DFT results

FeNi [P-6m2] | GGA-PBE | volume: 11.4 Å³ per atom; vs experiment: FeNi (P4/mmm): volume 11.49 Å³/atom (diffraction)
ZrTiO4 [P21212] | GGA-PBE | volume: 11.6 Å³ per atom
orthorhombic ordered SnS1.5Te0.5 [Ima2, #46] | MACE-MPA-0 (machine-learned potential) | volume: 26.6 Å³ per atom
cubic CoPt [Pm-3m, #221] | MACE-MPA-0 (machine-learned potential) | volume: 13.7 Å³ per atom; vs experiment: CoPt (P4/mmm): volume 13.34 Å³/atom (diffraction)
trigonal Mn3PtCo2Sb3 [P3m1, #156] | PET-OMat-S (machine-learned potential) | volume: 17.6 Å³ per atom
trigonal Cd5ZnS3Se3 [P3m1, #156], -1% biaxial strain in the (0001) plane | PET-OMat-S (machine-learned potential) | volume: 26.6 Å³ per atom
zinc-blende gallium arsenide | PET-MAD-S 1.6 (machine-learned potential) | volume: 22.8 Å³ per atom; vs experiment: volume 22.59 Å³/atom (diffraction)
monoclinic MgCu2ZnO4 [Pm, #6] | MACE-MPA-0 (machine-learned potential) | volume: 12.0 Å³ per atom
monoclinic LuGaO3 [C2/m, #12] | MACE-MPA-0 (machine-learned potential) | volume: 12.2 Å³ per atom
trigonal Cd3SeTe2 [P3m1, #156], P3m1 order with 33% unlike pairs | GGA-PBE | volume: 34.2 Å³ per atom
rhombohedral YNbCS [R3m, #160], at 3 GPa | r²SCAN | volume: 15.6 Å³ per atom
cubic Tl2TeCl6 [Fm-3m, #225], -2% uniaxial strain along [001] | PET-MAD-S 1.6 (machine-learned potential) | volume: 28.8 Å³ per atom; vs experiment: unstrained Tl2TeCl6 (Fm-3m): volume 28.68 Å³/atom (diffraction)
tetragonal perovskite lead titanate | GGA-PBEsol | volume: 12.6 Å³ per atom; vs experiment: volume 12.68 Å³/atom (298 K, diffraction)
tetragonal ordered HgS0.5Se0.5 [P-4m2, #115], +1% uniaxial strain along [001] | PET-MAD-S 1.6 (machine-learned potential) | volume: 28.0 Å³ per atom
tetragonal Cu2InGaSe4 [I-4, #82] | PET-OMat-S (machine-learned potential) | volume: 24.0 Å³ per atom
orthorhombic AlB5N3P3 [Amm2, #38] | GFN1-xTB (tight binding) (remark: doubtful: it relaxed to a cell whose proportions differ from the given one's by over 8%) | volume: 13.2 Å³ per atom